First-principles data

Within DFT-r2SCAN, HfZrO4 (P21) (temperature: 300) is found to have a lattice thermal conductivity in its best direction at 300 K by the Boltzmann equation in r2SCAN of 9.85 W/(m K), a mean lattice thermal conductivity with one isotope of each element at 300 K by the Boltzmann equation in r2SCAN of 8.64 W/(m K), a share of the heat-carrying phonons' scattering that is by four-phonon collisions at 300 K by the Boltzmann equation in r2SCAN of 2.6 %, a free path beyond which half of the heat is carried at 300 K by the Boltzmann equation in r2SCAN of 46.3 nm, a lattice thermal conductivity along a at 300 K by the Boltzmann equation in r2SCAN of 8.06 W/(m K) and a lattice thermal conductivity along b at 300 K by the Boltzmann equation in r2SCAN of 9.85 W/(m K).

andalusite (Al₂SiO₅) (temperature: 300) was studied in DFT-r2SCAN, where its lattice thermal conductivity in its best direction at 300 K by the Boltzmann equation in r2SCAN equals 14.97 W/(m K), its mean lattice thermal conductivity with one isotope of each element at 300 K by the Boltzmann equation in r2SCAN equals 11.96 W/(m K), its share of the heat-carrying phonons' scattering that is by four-phonon collisions at 300 K by the Boltzmann equation in r2SCAN equals 5.8 %, its free path beyond which half of the heat is carried at 300 K by the Boltzmann equation in r2SCAN equals 51.5 nm, its lattice thermal conductivity along a at 300 K by the Boltzmann equation in r2SCAN equals 7.84 W/(m K) and its lattice thermal conductivity along b at 300 K by the Boltzmann equation in r2SCAN equals 12.89 W/(m K). In the lab, it shows a thermal conductivity of 6.57 W/(m K) (polycrystal, 303 K, steady-state).

Within r2SCAN+rVV10, L21 Ru₂ZrSn (temperature: 300) (remark: without scattering by electrons) is found to have a lattice thermal conductivity in its best direction at 300 K by the Boltzmann equation in r2SCAN of 28.53 W/(m K), a mean lattice thermal conductivity with one isotope of each element at 300 K by the Boltzmann equation in r2SCAN of 39.71 W/(m K), a lattice thermal conductivity along a at 300 K by the Boltzmann equation in r2SCAN of 28.53 W/(m K), a lattice thermal conductivity along b at 300 K by the Boltzmann equation in r2SCAN of 28.53 W/(m K) and a lattice thermal conductivity along c at 300 K by the Boltzmann equation in r2SCAN of 28.53 W/(m K).

monoclinic Al2 Ge1 O5 (No. 15) (temperature: 300) was studied in DFT-r2SCAN, where its lattice thermal conductivity in its best direction at 300 K by the Boltzmann equation in r2SCAN equals 17.39 W/(m K), its mean lattice thermal conductivity with one isotope of each element at 300 K by the Boltzmann equation in r2SCAN equals 15.82 W/(m K), its share of the heat-carrying phonons' scattering that is by four-phonon collisions at 300 K by the Boltzmann equation in r2SCAN equals 2.9 %, its free path beyond which half of the heat is carried at 300 K by the Boltzmann equation in r2SCAN equals 50.6 nm, its lattice thermal conductivity along a at 300 K by the Boltzmann equation in r2SCAN equals 15.79 W/(m K) and its lattice thermal conductivity along b at 300 K by the Boltzmann equation in r2SCAN equals 14.27 W/(m K).

monoclinic Cs2 Ga1 In1 Te4 (No. 15) (temperature: 300) was studied in r2SCAN+rVV10, where its lattice thermal conductivity in its best direction at 300 K by the Boltzmann equation in r2SCAN equals 0.32 W/(m K), its mean lattice thermal conductivity with one isotope of each element at 300 K by the Boltzmann equation in r2SCAN equals 0.27 W/(m K), its share of the heat-carrying phonons' scattering that is by four-phonon collisions at 300 K by the Boltzmann equation in r2SCAN equals 23.3 %, its free path beyond which half of the heat is carried at 300 K by the Boltzmann equation in r2SCAN equals 10.7 nm, its lattice thermal conductivity along a at 300 K by the Boltzmann equation in r2SCAN equals 0.30 W/(m K) and its lattice thermal conductivity along b at 300 K by the Boltzmann equation in r2SCAN equals 0.32 W/(m K).

Within r2SCAN+rVV10, orthorhombic Nb1 Re1 S4 (No. 51) (temperature: 300) is found to have a lattice thermal conductivity in its best direction at 300 K by the Boltzmann equation in r2SCAN of 92.69 W/(m K), a mean lattice thermal conductivity with one isotope of each element at 300 K by the Boltzmann equation in r2SCAN of 56.57 W/(m K), a share of the heat-carrying phonons' scattering that is by four-phonon collisions at 300 K by the Boltzmann equation in r2SCAN of 3.0 %, a free path beyond which half of the heat is carried at 300 K by the Boltzmann equation in r2SCAN of 172.8 nm, a lattice thermal conductivity along a at 300 K by the Boltzmann equation in r2SCAN of 3.13 W/(m K) and a lattice thermal conductivity along b at 300 K by the Boltzmann equation in r2SCAN of 92.69 W/(m K).

orthorhombic Cd1 Ge1 Rb2 Te4 (No. 70) (temperature: 300) was studied in r2SCAN+rVV10, where its lattice thermal conductivity in its best direction at 300 K by the Boltzmann equation in r2SCAN equals 0.48 W/(m K), its mean lattice thermal conductivity with one isotope of each element at 300 K by the Boltzmann equation in r2SCAN equals 0.36 W/(m K), its share of the heat-carrying phonons' scattering that is by four-phonon collisions at 300 K by the Boltzmann equation in r2SCAN equals 20.6 %, its free path beyond which half of the heat is carried at 300 K by the Boltzmann equation in r2SCAN equals 4.6 nm, its lattice thermal conductivity along a at 300 K by the Boltzmann equation in r2SCAN equals 0.48 W/(m K) and its lattice thermal conductivity along b at 300 K by the Boltzmann equation in r2SCAN equals 0.26 W/(m K).

tetragonal Mn2 O6 Ti1 (No. 136) (temperature: 300) was studied in DFT-r2SCAN (remark: without scattering by spins), where its lattice thermal conductivity in its best direction at 300 K by the Boltzmann equation in r2SCAN equals 26.22 W/(m K), its mean lattice thermal conductivity with one isotope of each element at 300 K by the Boltzmann equation in r2SCAN equals 20.17 W/(m K), its lattice thermal conductivity along a at 300 K by the Boltzmann equation in r2SCAN equals 16.93 W/(m K), its lattice thermal conductivity along b at 300 K by the Boltzmann equation in r2SCAN equals 16.93 W/(m K) and its lattice thermal conductivity along c at 300 K by the Boltzmann equation in r2SCAN equals 26.22 W/(m K).

monoclinic Ag1 P2 (No. 14) (temperature: 300) was studied in DFT-r2SCAN, where its lattice thermal conductivity in its best direction at 300 K by the Boltzmann equation in r2SCAN equals 1.59 W/(m K), its mean lattice thermal conductivity with one isotope of each element at 300 K by the Boltzmann equation in r2SCAN equals 1.23 W/(m K), its share of the heat-carrying phonons' scattering that is by four-phonon collisions at 300 K by the Boltzmann equation in r2SCAN equals 26.0 %, its free path beyond which half of the heat is carried at 300 K by the Boltzmann equation in r2SCAN equals 19.7 nm, its lattice thermal conductivity along a at 300 K by the Boltzmann equation in r2SCAN equals 1.18 W/(m K) and its lattice thermal conductivity along b at 300 K by the Boltzmann equation in r2SCAN equals 1.11 W/(m K). Experimentally, it has a thermal conductivity of 1.2 W/(m K) (polycrystal, 295 K, less the electrons' part, lattice part of the measured thermal conductivity).

Within r2SCAN+rVV10, orthorhombic Cs2 In1 Na1 Sb2 (No. 72) (temperature: 300) is found to have a lattice thermal conductivity in its best direction at 300 K by the Boltzmann equation in r2SCAN of 1.71 W/(m K), a mean lattice thermal conductivity with one isotope of each element at 300 K by the Boltzmann equation in r2SCAN of 1.20 W/(m K), a share of the heat-carrying phonons' scattering that is by four-phonon collisions at 300 K by the Boltzmann equation in r2SCAN of 10.2 %, a free path beyond which half of the heat is carried at 300 K by the Boltzmann equation in r2SCAN of 25.3 nm, a lattice thermal conductivity along a at 300 K by the Boltzmann equation in r2SCAN of 1.26 W/(m K) and a lattice thermal conductivity along b at 300 K by the Boltzmann equation in r2SCAN of 0.61 W/(m K).

Within DFT-r2SCAN, orthorhombic Br1 Cl2 Mg1 Na1 (No. 62) (temperature: 300) is found to have a lattice thermal conductivity in its best direction at 300 K by the Boltzmann equation in r2SCAN of 1.37 W/(m K), a mean lattice thermal conductivity with one isotope of each element at 300 K by the Boltzmann equation in r2SCAN of 1.31 W/(m K), a share of the heat-carrying phonons' scattering that is by four-phonon collisions at 300 K by the Boltzmann equation in r2SCAN of 12.0 %, a free path beyond which half of the heat is carried at 300 K by the Boltzmann equation in r2SCAN of 9.7 nm, a lattice thermal conductivity along a at 300 K by the Boltzmann equation in r2SCAN of 1.37 W/(m K) and a lattice thermal conductivity along b at 300 K by the Boltzmann equation in r2SCAN of 1.30 W/(m K).

Within DFT-r2SCAN, rutile SnO₂ (temperature: 300) is found to have a lattice thermal conductivity in its best direction at 300 K by the Boltzmann equation in r2SCAN of 59.92 W/(m K), a mean lattice thermal conductivity with one isotope of each element at 300 K by the Boltzmann equation in r2SCAN of 48.77 W/(m K), a share of the heat-carrying phonons' scattering that is by four-phonon collisions at 300 K by the Boltzmann equation in r2SCAN of 3.8 %, a free path beyond which half of the heat is carried at 300 K by the Boltzmann equation in r2SCAN of 80.2 nm, a lattice thermal conductivity along a at 300 K by the Boltzmann equation in r2SCAN of 39.25 W/(m K) and a lattice thermal conductivity along b at 300 K by the Boltzmann equation in r2SCAN of 39.25 W/(m K). As measured, it has a thermal conductivity of 55 W/(m K) (rutile, in the basal plane).

Within r2SCAN+rVV10, rhombohedral Bi2 S2 Te1 (No. 160) is found to have a lattice thermal conductivity in its best direction at 300 K by the Boltzmann equation in r2SCAN of 2.12 W/(m K).

rhombohedral Mg1 Se2 Zn1 (No. 160) (temperature: 300) was studied in r2SCAN+rVV10, where its lattice thermal conductivity in its best direction at 300 K by the Boltzmann equation in r2SCAN equals 14.29 W/(m K), its mean lattice thermal conductivity with one isotope of each element at 300 K by the Boltzmann equation in r2SCAN equals 14.54 W/(m K), its share of the heat-carrying phonons' scattering that is by four-phonon collisions at 300 K by the Boltzmann equation in r2SCAN equals 17.3 %, its free path beyond which half of the heat is carried at 300 K by the Boltzmann equation in r2SCAN equals 72.8 nm, its lattice thermal conductivity along a at 300 K by the Boltzmann equation in r2SCAN equals 14.29 W/(m K) and its lattice thermal conductivity along b at 300 K by the Boltzmann equation in r2SCAN equals 14.29 W/(m K).

orthorhombic Ge1 Hf2 O12 Ti3 (No. 35) was studied in DFT-r2SCAN, where its lattice thermal conductivity in its best direction at 300 K by the Boltzmann equation in r2SCAN equals 3.81 W/(m K).

monoclinic Al1 As2 Mg1 Na1 (No. 10) (temperature: 300) was studied in DFT-r2SCAN, where its lattice thermal conductivity in its best direction at 300 K by the Boltzmann equation in r2SCAN equals 4.75 W/(m K), its mean lattice thermal conductivity with one isotope of each element at 300 K by the Boltzmann equation in r2SCAN equals 3.20 W/(m K), its share of the heat-carrying phonons' scattering that is by four-phonon collisions at 300 K by the Boltzmann equation in r2SCAN equals 17.7 %, its free path beyond which half of the heat is carried at 300 K by the Boltzmann equation in r2SCAN equals 17.9 nm, its lattice thermal conductivity along a at 300 K by the Boltzmann equation in r2SCAN equals 3.56 W/(m K) and its lattice thermal conductivity along b at 300 K by the Boltzmann equation in r2SCAN equals 4.75 W/(m K).

tetragonal Ge1 Te2 (No. 122) (temperature: 300) was studied in DFT-r2SCAN, where its lattice thermal conductivity in its best direction at 300 K by the Boltzmann equation in r2SCAN equals 1.90 W/(m K), its mean lattice thermal conductivity with one isotope of each element at 300 K by the Boltzmann equation in r2SCAN equals 1.51 W/(m K), its share of the heat-carrying phonons' scattering that is by four-phonon collisions at 300 K by the Boltzmann equation in r2SCAN equals 15.4 %, its free path beyond which half of the heat is carried at 300 K by the Boltzmann equation in r2SCAN equals 20.5 nm, its lattice thermal conductivity along a at 300 K by the Boltzmann equation in r2SCAN equals 1.27 W/(m K) and its lattice thermal conductivity along b at 300 K by the Boltzmann equation in r2SCAN equals 1.27 W/(m K).

Within DFT-r2SCAN, tetragonal Be2 Ge1 N4 Si1 (No. 82) (temperature: 300) is found to have a lattice thermal conductivity in its best direction at 300 K by the Boltzmann equation in r2SCAN of 110.43 W/(m K), a mean lattice thermal conductivity with one isotope of each element at 300 K by the Boltzmann equation in r2SCAN of 112.30 W/(m K), a share of the heat-carrying phonons' scattering that is by four-phonon collisions at 300 K by the Boltzmann equation in r2SCAN of 1.3 %, a free path beyond which half of the heat is carried at 300 K by the Boltzmann equation in r2SCAN of 249.5 nm, a lattice thermal conductivity along a at 300 K by the Boltzmann equation in r2SCAN of 89.50 W/(m K) and a lattice thermal conductivity along b at 300 K by the Boltzmann equation in r2SCAN of 89.50 W/(m K).

Within DFT-r2SCAN, trigonal Al4 Ga2 O9 (No. 165) (temperature: 300) is found to have a lattice thermal conductivity in its best direction at 300 K by the Boltzmann equation in r2SCAN of 17.69 W/(m K), a mean lattice thermal conductivity with one isotope of each element at 300 K by the Boltzmann equation in r2SCAN of 15.75 W/(m K), a share of the heat-carrying phonons' scattering that is by four-phonon collisions at 300 K by the Boltzmann equation in r2SCAN of 3.3 %, a free path beyond which half of the heat is carried at 300 K by the Boltzmann equation in r2SCAN of 84.1 nm, a lattice thermal conductivity along a at 300 K by the Boltzmann equation in r2SCAN of 14.56 W/(m K) and a lattice thermal conductivity along b at 300 K by the Boltzmann equation in r2SCAN of 14.56 W/(m K).

Within r2SCAN+rVV10, tetragonal Al2 Pd1 Te4 (No. 87) (temperature: 300) is found to have a lattice thermal conductivity in its best direction at 300 K by the Boltzmann equation in r2SCAN of 6.57 W/(m K), a mean lattice thermal conductivity with one isotope of each element at 300 K by the Boltzmann equation in r2SCAN of 6.26 W/(m K), a share of the heat-carrying phonons' scattering that is by four-phonon collisions at 300 K by the Boltzmann equation in r2SCAN of 6.0 %, a free path beyond which half of the heat is carried at 300 K by the Boltzmann equation in r2SCAN of 70.5 nm, a lattice thermal conductivity along a at 300 K by the Boltzmann equation in r2SCAN of 5.85 W/(m K) and a lattice thermal conductivity along b at 300 K by the Boltzmann equation in r2SCAN of 5.85 W/(m K).

Within DFT-r2SCAN, rhombohedral Cu1 Ni4 Sc1 Sn5 Ti4 (No. 160) (temperature: 300) is found to have a lattice thermal conductivity in its best direction at 300 K by the Boltzmann equation in r2SCAN of 11.87 W/(m K), a mean lattice thermal conductivity with one isotope of each element at 300 K by the Boltzmann equation in r2SCAN of 11.60 W/(m K), a share of the heat-carrying phonons' scattering that is by four-phonon collisions at 300 K by the Boltzmann equation in r2SCAN of 3.0 %, a free path beyond which half of the heat is carried at 300 K by the Boltzmann equation in r2SCAN of 84.6 nm, a lattice thermal conductivity along a at 300 K by the Boltzmann equation in r2SCAN of 11.87 W/(m K) and a lattice thermal conductivity along b at 300 K by the Boltzmann equation in r2SCAN of 11.87 W/(m K).

KTlIn2TeSe3 (C2) (temperature: 300) was studied in r2SCAN+rVV10, where its lattice thermal conductivity in its best direction at 300 K by the Boltzmann equation in r2SCAN equals 0.93 W/(m K), its mean lattice thermal conductivity with one isotope of each element at 300 K by the Boltzmann equation in r2SCAN equals 0.51 W/(m K), its share of the heat-carrying phonons' scattering that is by four-phonon collisions at 300 K by the Boltzmann equation in r2SCAN equals 29.0 %, its free path beyond which half of the heat is carried at 300 K by the Boltzmann equation in r2SCAN equals 4.2 nm, its lattice thermal conductivity along a at 300 K by the Boltzmann equation in r2SCAN equals 0.93 W/(m K) and its lattice thermal conductivity along b at 300 K by the Boltzmann equation in r2SCAN equals 0.27 W/(m K).

Within r2SCAN+rVV10, monoclinic In11 N12 Y1 (No. 8) (temperature: 300, grain: 20) is found to have a lattice thermal conductivity in its best direction at 300 K by the Boltzmann equation in r2SCAN of 63.32 W/(m K), a mean lattice thermal conductivity with one isotope of each element at 300 K by the Boltzmann equation in r2SCAN of 59.80 W/(m K), a share of the heat-carrying phonons' scattering that is by four-phonon collisions at 300 K by the Boltzmann equation in r2SCAN of 7.8 %, a free path beyond which half of the heat is carried at 300 K by the Boltzmann equation in r2SCAN of 172.1 nm, a lattice thermal conductivity along a at 300 K by the Boltzmann equation in r2SCAN of 59.24 W/(m K) and a lattice thermal conductivity along b at 300 K by the Boltzmann equation in r2SCAN of 55.92 W/(m K).

orthorhombic Ag1 Cu1 Te4 W1 (No. 23) (temperature: 300) was studied in r2SCAN+rVV10, where its lattice thermal conductivity in its best direction at 300 K by the Boltzmann equation in r2SCAN equals 2.95 W/(m K), its mean lattice thermal conductivity with one isotope of each element at 300 K by the Boltzmann equation in r2SCAN equals 2.11 W/(m K), its share of the heat-carrying phonons' scattering that is by four-phonon collisions at 300 K by the Boltzmann equation in r2SCAN equals 11.9 %, its free path beyond which half of the heat is carried at 300 K by the Boltzmann equation in r2SCAN equals 41.3 nm, its lattice thermal conductivity along a at 300 K by the Boltzmann equation in r2SCAN equals 2.95 W/(m K) and its lattice thermal conductivity along b at 300 K by the Boltzmann equation in r2SCAN equals 2.47 W/(m K).

Within DFT-r2SCAN, rhombohedral Bi1 O3 Rh1 (No. 161) (temperature: 300) is found to have a lattice thermal conductivity in its best direction at 300 K by the Boltzmann equation in r2SCAN of 10.32 W/(m K), a mean lattice thermal conductivity with one isotope of each element at 300 K by the Boltzmann equation in r2SCAN of 9.91 W/(m K), a share of the heat-carrying phonons' scattering that is by four-phonon collisions at 300 K by the Boltzmann equation in r2SCAN of 4.7 %, a free path beyond which half of the heat is carried at 300 K by the Boltzmann equation in r2SCAN of 89.0 nm, a lattice thermal conductivity along a at 300 K by the Boltzmann equation in r2SCAN of 9.69 W/(m K) and a lattice thermal conductivity along b at 300 K by the Boltzmann equation in r2SCAN of 9.69 W/(m K).

tetragonal Ge1 In2 Te1 (No. 122) was studied in r2SCAN+rVV10, where its lattice thermal conductivity in its best direction at 300 K by the Boltzmann equation in r2SCAN equals 5.63 W/(m K).

Within DFT-r2SCAN, tetragonal Ga2 Ge1 N4 Zn1 (No. 82) (temperature: 300, grain: 20) is found to have a lattice thermal conductivity in its best direction at 300 K by the Boltzmann equation in r2SCAN of 87.58 W/(m K), a mean lattice thermal conductivity with one isotope of each element at 300 K by the Boltzmann equation in r2SCAN of 97.50 W/(m K), a share of the heat-carrying phonons' scattering that is by four-phonon collisions at 300 K by the Boltzmann equation in r2SCAN of 3.3 %, a free path beyond which half of the heat is carried at 300 K by the Boltzmann equation in r2SCAN of 371.3 nm, a lattice thermal conductivity along a at 300 K by the Boltzmann equation in r2SCAN of 87.58 W/(m K) and a lattice thermal conductivity along b at 300 K by the Boltzmann equation in r2SCAN of 87.58 W/(m K).

Within DFT-r2SCAN, orthorhombic VPO₄ (No. 63) (temperature: 300) (remark: without scattering by spins) is found to have a lattice thermal conductivity in its best direction at 300 K by the Boltzmann equation in r2SCAN of 25.80 W/(m K), a mean lattice thermal conductivity with one isotope of each element at 300 K by the Boltzmann equation in r2SCAN of 21.43 W/(m K), a lattice thermal conductivity along a at 300 K by the Boltzmann equation in r2SCAN of 25.80 W/(m K), a lattice thermal conductivity along b at 300 K by the Boltzmann equation in r2SCAN of 20.23 W/(m K) and a lattice thermal conductivity along c at 300 K by the Boltzmann equation in r2SCAN of 18.21 W/(m K).

tetragonal As2 Cd2 Mg1 (No. 137) (temperature: 300) was studied in r2SCAN+rVV10, where its lattice thermal conductivity in its best direction at 300 K by the Boltzmann equation in r2SCAN equals 1.13 W/(m K), its mean lattice thermal conductivity with one isotope of each element at 300 K by the Boltzmann equation in r2SCAN equals 1.13 W/(m K), its share of the heat-carrying phonons' scattering that is by four-phonon collisions at 300 K by the Boltzmann equation in r2SCAN equals 15.5 %, its free path beyond which half of the heat is carried at 300 K by the Boltzmann equation in r2SCAN equals 36.9 nm, its lattice thermal conductivity along a at 300 K by the Boltzmann equation in r2SCAN equals 1.13 W/(m K) and its lattice thermal conductivity along b at 300 K by the Boltzmann equation in r2SCAN equals 1.13 W/(m K).

Sc2TiO5 (Cmcm) (temperature: 300) was studied in DFT-r2SCAN, where its lattice thermal conductivity in its best direction at 300 K by the Boltzmann equation in r2SCAN equals 9.54 W/(m K), its mean lattice thermal conductivity with one isotope of each element at 300 K by the Boltzmann equation in r2SCAN equals 9.01 W/(m K), its share of the heat-carrying phonons' scattering that is by four-phonon collisions at 300 K by the Boltzmann equation in r2SCAN equals 7.8 %, its free path beyond which half of the heat is carried at 300 K by the Boltzmann equation in r2SCAN equals 39.2 nm, its lattice thermal conductivity along a at 300 K by the Boltzmann equation in r2SCAN equals 9.33 W/(m K) and its lattice thermal conductivity along b at 300 K by the Boltzmann equation in r2SCAN equals 8.13 W/(m K).

Within DFT-r2SCAN, cubic Co1 Ge1 Pa1 (No. 216) (temperature: 300) is found to have a lattice thermal conductivity in its best direction at 300 K by the Boltzmann equation in r2SCAN of 2.07 W/(m K), a mean lattice thermal conductivity with one isotope of each element at 300 K by the Boltzmann equation in r2SCAN of 2.08 W/(m K), a share of the heat-carrying phonons' scattering that is by four-phonon collisions at 300 K by the Boltzmann equation in r2SCAN of 10.0 %, a free path beyond which half of the heat is carried at 300 K by the Boltzmann equation in r2SCAN of 9.6 nm, a lattice thermal conductivity along a at 300 K by the Boltzmann equation in r2SCAN of 2.07 W/(m K) and a lattice thermal conductivity along b at 300 K by the Boltzmann equation in r2SCAN of 2.07 W/(m K).

orthorhombic Ge2 Mn1 O6 (No. 58) (temperature: 300, grain: 20) was studied in DFT-r2SCAN (remark: without scattering by spins), where its lattice thermal conductivity in its best direction at 300 K by the Boltzmann equation in r2SCAN equals 54.80 W/(m K), its mean lattice thermal conductivity with one isotope of each element at 300 K by the Boltzmann equation in r2SCAN equals 37.54 W/(m K), its lattice thermal conductivity along a at 300 K by the Boltzmann equation in r2SCAN equals 24.14 W/(m K), its lattice thermal conductivity along b at 300 K by the Boltzmann equation in r2SCAN equals 29.47 W/(m K) and its lattice thermal conductivity along c at 300 K by the Boltzmann equation in r2SCAN equals 54.80 W/(m K).